ordered Si0.5Ge0.5O2 (space group P6_3) / MACE-MPA-0 (machine-learned potential) / formation energy from the elements: -2.4 eV per atom
CaO6SrTi2 (space group Fm-3m) / DFT (LDA) / formation energy from the elements: -3.5 eV per atom
HfS2Se2Ti (space group Pm) / rev-vdW-DF2 / formation energy from the elements: -1.5 eV per atom
SrCa3O4 (space group C2/m) / DFT-PBEsol / formation energy from the elements: -3.0 eV per atom
NiRuSi2Zr (space group I-4m2) / DFT-PBE / formation energy from the elements: -0.8 eV per atom
Mg3Li2Au (space group P-3m1) / DFT-PBE (remark: doubtful: it includes the strain energy of another functional's geometry) / formation energy from the elements: -0.3 eV per atom
Hf4S4TeSe3 (space group Cm) / PBE+D3(BJ) / formation energy from the elements: -1.4 eV per atom
AlGaO3 (space group R-3) / DFT-r2SCAN (remark: doubtful: it includes the strain energy of another functional's geometry) / formation energy from the elements: -2.7 eV per atom
AlAu (space group P2_1/m) / DFT-r2SCAN (remark: doubtful: it includes the strain energy of another functional's geometry) / formation energy from the elements: -0.4 eV per atom [observed: AlAu (phase not stated): formation enthalpy = -18.5 kcal/mol (298 K)]
Ag3AsO4 (space group P-43n) / SevenNet-0 (machine-learned potential) / formation energy from the elements: -0.7 eV per atom [observed: formation enthalpy = -634 kJ/mol (powder, 298 K, tabulated standard enthalpy)]
Co2CuS4 (space group Fd-3m) / DFT-PBEsol / formation energy from the elements: -0.5 eV per atom
O6RuSr2Zr (space group I4/m) / SevenNet-0 (machine-learned potential) / formation energy from the elements: -2.5 eV per atom
AuO2Sc (space group P6_3/mmc) / MACE-MPA-0 (machine-learned potential) / formation energy from the elements: -2.3 eV per atom
SnGe3O8 (space group Immm) / SevenNet-l3i5 (machine-learned potential) / formation energy from the elements: -1.6 eV per atom
ordered Si0.5Ge0.5C (space group P31m) / revPBE (remark: doubtful: it includes the strain energy of another functional's geometry) / formation energy from the elements: 0.3 eV per atom
CN2Zr3 (space group I4/mmm) / PET-OMat-S (machine-learned potential) / formation energy from the elements: -1.6 eV per atom
Ga3Al2NP4 (space group R3m) / DFT-r2SCAN / formation energy from the elements: -0.5 eV per atom
Al8CoCuPt2 (space group Cmmm) / PET-OMat-S (machine-learned potential) / formation energy from the elements: -0.4 eV per atom
hexagonal GaTe, two-dimensional (2D) nanosheet, 1L / PBEsol+D3 / formation energy from the elements: -0.2 eV per atom
Al2GaIn2Sb5 (space group R3m) / PET-OMat-S (machine-learned potential) / formation energy from the elements: -0.1 eV per atom
NiPtSi2 (space group P4mm) / SevenNet-l3i5 (machine-learned potential) (remark: doubtful: it relaxed to a cell whose proportions differ from the given one's by over 8%) / formation energy from the elements: -0.5 eV per atom
ordered RuP0.5As0.5 (space group Pmc2_1) / SevenNet-l3i5 (machine-learned potential) / formation energy from the elements: -0.4 eV per atom
AlIn2N12Sc9 (space group C2/m) / PET-OMat-S+D3(BJ) (machine-learned potential) / formation energy from the elements: -1.7 eV per atom
Ba4I7Cl (space group Pm) / DFT (LDA) / formation energy from the elements: -2.3 eV per atom
CaO6PbTi2 (space group Pmm2) / DFT-r2SCAN (remark: doubtful: it includes the strain energy of another functional's geometry) / formation energy from the elements: -3.0 eV per atom
AlCo4Fe3 (space group Im-3m) / DFT-PBE / formation energy from the elements: -0.2 eV per atom
Ge4SiTa3 (space group P-43m) / DFT-r2SCAN / formation energy from the elements: 0.9 eV per atom
BiMg3 (space group Pm-3m) / PET-MAD-S 1.6 (machine-learned potential) / formation energy from the elements: -0.1 eV per atom
BrMoP (space group P6_3mc) / PBE+D3(BJ) / formation energy from the elements: -0.3 eV per atom
WMoO6 (space group Pm), sheet, 1 layer / DFT-PBE (remark: doubtful: it includes the strain energy of another functional's geometry) / formation energy from the elements: -2.0 eV per atom
Sn2Ge2Se3Te (space group Pm) / DFT (LDA) / formation energy from the elements: -0.3 eV per atom
Cd4HgSSe5Zn (space group P1) / PET-OMat-S+D3(BJ) (machine-learned potential) / formation energy from the elements: -0.5 eV per atom